{"formula": "corundum-type diindium trioxide", "sg": "R-3c, no. 167", "xc": "r2SCAN+rVV10", "bulk modulus [GPa]": 181, "experimental value": "bulk modulus = 176 GPa (powder, room-temperature X-ray diffraction in a diamond anvil cell)"}
{"formula": "palladium monogermanide (PdGe)", "sg": "P4/nmm, no. 129", "xc": "r²SCAN", "bulk modulus [GPa]": 135}
{"formula": "La2TaN3", "sg": "C2/c", "xc": "r²SCAN", "bulk modulus [GPa]": 142}
{"formula": "strontium palladium gold oxide (Sr8Pd23AuO32)", "sg": "I-4m2, no. 119", "xc": "r²SCAN", "bulk modulus [GPa]": 172}
{"formula": "BaCuGa2", "sg": "Cmcm", "xc": "r2SCAN+rVV10", "bulk modulus [GPa]": 55}
{"formula": "NdCu3Fe4O12", "sg": "Im-3", "xc": "r2SCAN+U", "bulk modulus [GPa]": 208}
{"formula": "AuGeI5", "sg": "C2/c, no. 15", "xc": "r2SCAN+rVV10", "bulk modulus [GPa]": 10}
{"formula": "CaCu3Ga2O12Sb2", "sg": "Pn-3, no. 201", "xc": "r²SCAN", "bulk modulus [GPa]": 208}
{"formula": "Mn5Si3-type Si3Zr5", "sg": "P6_3/mcm, no. 193", "xc": "DFT-LDA", "bulk modulus [GPa]": 142}
{"formula": "lithium barium cadmium phosphide (Li2Ba4Cd3P6)", "sg": "Cmcm, no. 63", "xc": "r²SCAN", "bulk modulus [GPa]": 49}
{"formula": "CdMgSSe", "sg": "Pna2_1, no. 33", "xc": "r²SCAN", "bulk modulus [GPa]": 55}
{"formula": "Si2Te3", "sg": "P-31m", "xc": "r2SCAN+D4", "bulk modulus [GPa]": 29}
{"formula": "neodymium platinum silicide (Nd2PtSi2)", "sg": "C2/m, no. 12", "xc": "r²SCAN", "bulk modulus [GPa]": 93}
{"formula": "lithium magnesium tin sulfide (Li2MgSnS4)", "sg": "Pmn2_1, no. 31", "xc": "r²SCAN", "bulk modulus [GPa]": 40}
{"formula": "WIr2Zn intermetallic", "sg": "P4/mmm, no. 123", "xc": "r²SCAN", "bulk modulus [GPa]": 272}
{"formula": "Ba3Cl2Ge", "sg": "Immm, no. 71", "xc": "r2SCAN+rVV10", "bulk modulus [GPa]": 25}
{"formula": "copper zinc indium sulfide (CuZn3InS5)", "sg": "P1, no. 1", "xc": "r2SCAN+rVV10", "bulk modulus [GPa]": 79}
{"formula": "CuO7Se2V", "sg": "P2_1/c, no. 14", "xc": "r2SCAN+U+rVV10", "bulk modulus [GPa]": 42}
{"formula": "CaGeO3", "sg": "P21/c", "xc": "r²SCAN", "bulk modulus [GPa]": 83, "experimental value": "CaGeO3 (orthorhombic GdFeO3-type perovskite, Pnma): bulk modulus = 198 GPa (ceramic, ultrasonic measurement)"}
{"formula": "Pt3S4", "sg": "R-3m", "xc": "r2SCAN+rVV10", "bulk modulus [GPa]": 68}
{"formula": "CuZn(OH)3Cl", "sg": "P21/m", "xc": "r2SCAN+U+rVV10", "bulk modulus [GPa]": 47}
{"formula": "BiSb3Se6", "sg": "P2_1/m, no. 11", "xc": "r2SCAN+rVV10", "bulk modulus [GPa]": 30}
{"formula": "monazite-type LaAsO4", "sg": "P21/c", "xc": "r²SCAN", "bulk modulus [GPa]": 106}
{"formula": "vanadium molybdenum rhodium carbide (V36MoRh17C18)", "sg": "P-6m2, no. 187", "xc": "r²SCAN", "bulk modulus [GPa]": 258}